Zr3PtNiCuAl3 in P-6 by WC => near-Fermi-level density of states (DOS, window half-width ≈ 0.2 eV) 0.552 states/eV per atom
cubic titanium carbide, uniaxial strain ε = +1% along [110] by GGA-PBEsol => near-Fermi-level density of states (DOS, window half-width ≈ 0.2 eV) 0.151 states/eV per atom, average Fermi velocity 5.502 10⁵ m/s, strain energy E_s 1.287 meV atom⁻¹, axial stress under uniaxial loading (tensile positive) 4.284 GPa
InScBi in P4/nmm, on the lattice of MgScBi by GGA-PBEsol => near-Fermi-level density of states (DOS, window half-width ≈ 0.2 eV) 0.871 states/eV per atom
Co₃Mn in P6₃/mmc, under biaxial strain of +1% in the (0001) plane by GGA-PBEsol => near-Fermi-level density of states (DOS, window half-width ≈ 0.2 eV) 1.627 states/eV per atom, spin polarization near the Fermi level 46.04 %, highest spin magnetic moment among all atomic sites 0.606 Bohr magnetons, strain energy E_s 3.636 meV atom⁻¹, average of the two in-plane principal stresses (tension taken as positive) 5.499 GPa [measured: unstrained Co0.75Mn0.25 (alloy, Fm-3m): ordered moment = 0.6 μB (for Co, average moment)]
WMoCo in Imm2 by LDA => near-Fermi-level density of states (DOS, window half-width ≈ 0.2 eV) 1.240 states/eV per atom, average Fermi velocity 2.540 10⁵ m/s
In₅Ag in Cmmm, under biaxial strain of +1.6% in the (100) plane by GGA-PBEsol => near-Fermi-level density of states (DOS, window half-width ≈ 0.2 eV) 0.427 states/eV per atom, strain energy E_s 2.314 meV atom⁻¹, average of the two in-plane principal stresses (tension taken as positive) 0.871 GPa
Ti₂MgHfSb₂ in I4mm by vdW-DF-C09 (remark: doubtful: the average over energy may be far from the value at the Fermi level itself, and can even change the other way) => near-Fermi-level density of states (DOS, window half-width ≈ 0.2 eV) 0.905 states/eV per atom
Ni₂Nb in Fd3̄m by LDA => near-Fermi-level density of states (DOS, window half-width ≈ 0.2 eV) 1.697 states/eV per atom
titanium monoboride in Pnma, uniaxial strain ε = +1.5% along [100] by GGA-PBEsol => near-Fermi-level density of states (DOS, window half-width ≈ 0.2 eV) 0.497 states/eV per atom, strain energy E_s 2.787 meV atom⁻¹, axial stress under uniaxial loading (tensile positive) 5.780 GPa
rutile-type tantalum dioxide by MS2 => near-Fermi-level density of states (DOS, window half-width ≈ 0.2 eV) 0.394 states/eV per atom
Pd₂Co₂Fe₃Mn in Amm2, 15 GPa by SOGGA11 (remark: doubtful) => near-Fermi-level density of states (DOS, window half-width ≈ 0.2 eV) 1.111 states/eV per atom, spin polarization near the Fermi level 1.28 %, highest spin magnetic moment among all atomic sites 2.291 Bohr magnetons
Re5Ag3 in Cmm2 by r²SCAN => near-Fermi-level density of states (DOS, window half-width ≈ 0.2 eV) 0.718 states/eV per atom
TiNb2Ru4Al in R-3m, +2% biaxial strain in the (0001) plane by HSE06 => near-Fermi-level density of states (DOS, window half-width ≈ 0.2 eV) 0.231 states/eV per atom, strain energy E_s 15.95 meV atom⁻¹, average of the two in-plane principal stresses (tension taken as positive) 8.568 GPa
PtNi₂Ti in P4/mmm, under biaxial strain of -1.5% in the (001) plane by rSCAN (remark: doubtful: the average over energy may be far from the value at the Fermi level itself, and can even change the other way) => near-Fermi-level density of states (DOS, window half-width ≈ 0.2 eV) 0.252 states/eV per atom
1T-niobium ditelluride, -2.4% [112̄0] uniaxial strain, lateral dimensions fixed by HSE06+D3(BJ) => near-Fermi-level density of states (DOS, window half-width ≈ 0.2 eV) 0.492 states/eV per atom, average Fermi velocity 5.896 10⁵ m/s, strain energy E_s 6.333 meV atom⁻¹, axial stress under uniaxial loading (tensile positive) -3.602 GPa
Ni₂TiLaGe₂ in P3̄m1, under biaxial strain of +3% in the (0001) plane, other dimensions fixed by AM05 => near-Fermi-level density of states (DOS, window half-width ≈ 0.2 eV) 0.724 states/eV per atom
ordered ScGa₀.₅Al₁.₅ in R3̄m by r²SCAN => near-Fermi-level density of states (DOS, window half-width ≈ 0.2 eV) 0.529 states/eV per atom, G_H 75.75 GPa, Young's modulus (Voigt–Reuss–Hill average) 179.6 GPa, stiffness matrix element C11 196.0 GPa, stiffness matrix element C12 43.07 GPa, stiffness matrix element C13 47.38 GPa
Ti2NbVSi4 in Pmmm, -3% biaxial strain in the (010) plane by GGA-PBEsol => near-Fermi-level density of states (DOS, window half-width ≈ 0.2 eV) 0.475 states/eV per atom, strain energy E_s 30.34 meV atom⁻¹, average of the two in-plane principal stresses (tension taken as positive) -12.43 GPa
Cu8Ru in I4/mmm by HISS => near-Fermi-level density of states (DOS, window half-width ≈ 0.2 eV) 0.265 states/eV per atom
Ni2CuSn in Amm2, on the lattice of Ni2AgSn by r²SCAN => near-Fermi-level density of states (DOS, window half-width ≈ 0.2 eV) 0.691 states/eV per atom
Pt3Ni4Cu in I4/mmm, at 15 GPa by GGA-PBEsol => near-Fermi-level density of states (DOS, window half-width ≈ 0.2 eV) 1.622 states/eV per atom, spin polarization near the Fermi level -26.80 %, highest spin magnetic moment among all atomic sites 0.341 Bohr magnetons
Pd₂PtFeMn₂ in P4mm by MS-PBEl (remark: not the ground state) => near-Fermi-level density of states (DOS, window half-width ≈ 0.2 eV) 0.533 states/eV per atom, spin polarization near the Fermi level -52.65 %, highest spin magnetic moment among all atomic sites 4.088 Bohr magnetons
Cr₂Y₂C₃ in C2/m by r²SCAN => near-Fermi-level density of states (DOS, window half-width ≈ 0.2 eV) 0.628 states/eV per atom
In2Ga3As2Bi3 in Imm2, +0.75% biaxial strain in the (001) plane by GGA-PBEsol => near-Fermi-level density of states (DOS, window half-width ≈ 0.2 eV) 0.114 states/eV per atom, strain energy E_s 0.585 meV atom⁻¹, average of the two in-plane principal stresses (tension taken as positive) 0.461 GPa
TaCs₂Br₆ in Fm3̄m by GGA-PBEsol => near-Fermi-level density of states (DOS, window half-width ≈ 0.2 eV) 1.014 states/eV per atom
Cu2MnGa in Fm-3m by GGA-PBEsol => near-Fermi-level density of states (DOS, window half-width ≈ 0.2 eV) 0.329 states/eV per atom, average Fermi velocity 7.535 10⁵ m/s, spin polarization near the Fermi level 1.99 %, G_H 37.41 GPa, Young's modulus (Voigt–Reuss–Hill average) 103.3 GPa, stiffness matrix element C11 151.0 GPa
CeNi2P2 in I4/mmm by GGA-PBEsol (remark: doubtful: the average over energy may be far from the value at the Fermi level itself, and can even change the other way) => near-Fermi-level density of states (DOS, window half-width ≈ 0.2 eV) 1.042 states/eV per atom
Ni₂Nb₃ in P6₃/mmc by GGA-PBEsol => near-Fermi-level density of states (DOS, window half-width ≈ 0.2 eV) 1.258 states/eV per atom
CaRhSe3 in Cmcm, +1% biaxial strain in the (001) plane by GGA-PBEsol => near-Fermi-level density of states (DOS, window half-width ≈ 0.2 eV) 0.489 states/eV per atom, strain energy E_s 1.572 meV atom⁻¹, average of the two in-plane principal stresses (tension taken as positive) 1.237 GPa
MnCo2Sn in Fm-3m by GGA-PBEsol => near-Fermi-level density of states (DOS, window half-width ≈ 0.2 eV) 0.333 states/eV per atom, average Fermi velocity 5.254 10⁵ m/s, spin polarization near the Fermi level 83.05 %, highest spin magnetic moment among all atomic sites 3.031 Bohr magnetons [measured: ordered moment = 3.6 μB (L2_1, for Mn)]
CoTaScSi₂ in C2/m, 4 GPa by BEEF-vdW => near-Fermi-level density of states (DOS, window half-width ≈ 0.2 eV) 0.661 states/eV per atom
Hf5Mn4Fe in P4/mmm by GGA-PBEsol => near-Fermi-level density of states (DOS, window half-width ≈ 0.2 eV) 1.045 states/eV per atom, spin polarization near the Fermi level -54.46 %, highest spin magnetic moment among all atomic sites 0.868 Bohr magnetons, μ_orb of the most magnetic element 0.002 Bohr magnetons, G_H 72.61 GPa, Young's modulus (Voigt–Reuss–Hill average) 190.9 GPa